According to B1WC, SrAsH (R3m, no. 160) (+1.5% biaxial strain in the (0001) plane, other dimensions held) has an onset of strong absorption (10 per μm) of 2.724 eV, a reflectance at 589 nm of 21.49 %, a refractive index at 589 nm of 2.728, an extinction coefficient at 589 nm of 0.000, a refractive index at 193 nm of 2.297 and an extinction coefficient at 193 nm of 1.583.
According to SevenNet-l3i5 (machine-learned potential), AgCu2AsSe4 (I-42m, no. 121) (on the lattice of AgCu2SbSe4) has a shear modulus (Hill average) of 12.35 GPa, a Young's modulus (Hill average) of 33.74 GPa, an elastic constant C11 of 55.00 GPa, an elastic constant C12 of 37.77 GPa, an elastic constant C13 of 35.33 GPa and an elastic constant C33 of 52.79 GPa.
At the r2SCAN+D3(BJ) level, Y3RhAgPdGa3 (P-6, no. 174) (+1.5% uniaxial strain along [11-20]) shows a density of states within about 0.2 eV of the Fermi level of 0.726 states/eV per atom, an energy relative to the unstrained cell of 0.953 meV/atom and a uniaxial stress, positive in tension of 1.003 GPa.
According to evGW0@r2SCAN, carbon disulfide (CS2) (Cmce, no. 64) (at 4 GPa) has a computed smallest direct gap of 4.206 eV.
According to revTPSS, Mg3Hg2S4Se (I-4m2, no. 119) has a hole mass (harmonic mean over directions) of 0.448 m_e.
According to r2SCAN+rVV10, TiNi5 (Cmmm, no. 65) has a volume of 11.0 Å³ per atom.
At the r2SCAN-L level, VPt3 (Pm-3m) (+2% biaxial strain in the (001) plane) shows a net moment of 0.33 μB per atom. When unstrained VPt3 (Pm-3m) is measured, the saturation moment per atom is 0.025 μB (4.2 K, high-field magnetization to 150 kOe).
According to r2SCAN, Lu3InC (Pm-3m, no. 221) (+0.8% biaxial strain in the (110) plane) has a density of states within about 0.2 eV of the Fermi level of 0.096 states/eV per atom, an energy relative to the unstrained cell of 1.563 meV/atom and a mean in-plane stress, positive in tension of 1.796 GPa.
According to PBEsol, La2PdPtGe2N2 (P-4m2, no. 115) (+1.6% uniaxial strain along [110]) has a density of states within about 0.2 eV of the Fermi level of 0.394 states/eV per atom, an energy relative to the unstrained cell of 1.727 meV/atom and a uniaxial stress, positive in tension of 1.877 GPa.
According to r2SCAN, Mn3N (P6_322, no. 182) (-0.8% biaxial strain in the (10-10) plane) has a largest spin moment on one atom of 3.164 μB, an energy relative to the unstrained cell of 1.427 meV/atom and a mean in-plane stress, positive in tension of -2.452 GPa.
At the HSE06 level, Pb2Se3 (R-3c) (+1% biaxial strain in the (0001) plane, other dimensions held) shows a computed band gap of 0.00 eV.
At the HSE06 level, Cs2SrTe2O8 (R-3m, no. 166) shows a volume of 20.0 Å³ per atom.
At the PET-MAD-S 1.6 (machine-learned potential) level, BaCu2InSe3S (Cm) (-4.5% uniaxial strain along [010]) shows a volume of 24.6 Å³ per atom.
At the PBEsol level, Pb5HgSe6 (C2/m, no. 12) (-0.75% biaxial strain in the (001) plane) shows a volume of 27.3 Å³ per atom.
At the rVV10 level, C7H8O2Te (P-1, no. 2) (at 2 GPa) shows a lowest optical phonon at the zone centre (negative if imaginary) of 38.91 cm⁻¹.
According to r2SCAN, VW3 (Immm, no. 71) (-1.6% biaxial strain in the (010) plane) has a volume of 15.0 Å³ per atom.
At the PBEsol+D3 level, Li2HgSiS2Se2 (Ama2, no. 40) (remark: doubtful: it includes the strain energy of another functional's geometry) shows an energy of formation of -0.86 eV per atom.
According to EAM (force field), Ta4Co7Ag (R-3m, no. 166) has a bulk modulus of 183 GPa.
According to vdW-DF, SrSnSe2 (Pmc2_1, no. 26) has an energy relative to the Cm structure of 4.75 meV/atom.
At the r2SCAN level, copper aluminate spinel (+1% uniaxial strain along [111]) shows a net moment of 0.14 μB per atom.
According to PBEsol, BaZnGa2Ge (F222, no. 22) (I-4m2 order) has a volume of 21.7 Å³ per atom.
At the PBEsol level, LaAsSb (P4/nmm, no. 129) shows a bulk modulus of 69 GPa.
According to PBEsol, ZrMoSi (I4/mmm) has a bulk modulus of 178 GPa.
At the r2SCAN level, NaSeO2F (P2_1/m, no. 11) shows an energy of formation of -1.60 eV per atom.
According to HSE06, Cs3RbOI2 (Immm, no. 71) (+1% biaxial strain in the (001) plane) has a longest distance from Rb to its first shell of neighbours of 2.897 Å and a strain normal to the (001) plane of -0.603 %.
According to HISS, silicon ditelluride (SiTe2) (Pa-3, no. 205) (+0.8% uniaxial strain along [111]) has a density of states within about 0.4 eV of the Fermi level of 0.438 states/eV per atom.
According to PBEsol, In2Au2Sn3 (I4/mmm) (+1.5% uniaxial strain along [010]) has a volume of 23.0 Å³ per atom.
According to PBEsol, PdFe2Te4 (C2/m, no. 12) (spins up-up-down-down) has a largest spin moment on one atom of 1.101 μB, an energy relative to the parallel start of 26.83 meV per Fe atom and a density of states within about 0.4 eV of the Fermi level of 0.884 states/eV per atom.
According to TASK, Sr2CaBi2 (Cmc2_1, no. 36) (+3% biaxial strain in the (001) plane, other dimensions held) has a computed band gap of 1.31 eV.
According to HSE06+D3(BJ), C2H2N6O4 (P21/c) has a lowest optical phonon at the zone centre (negative if imaginary) of 33.70 cm⁻¹.
According to r2SCAN, HfTiZr2Ta4Ge4 (P4mm, no. 99) has a computed band gap of 0.00 eV.
According to r2SCAN, NiMoH6 (R-3m, no. 166) has a volume of 5.7 Å³ per atom.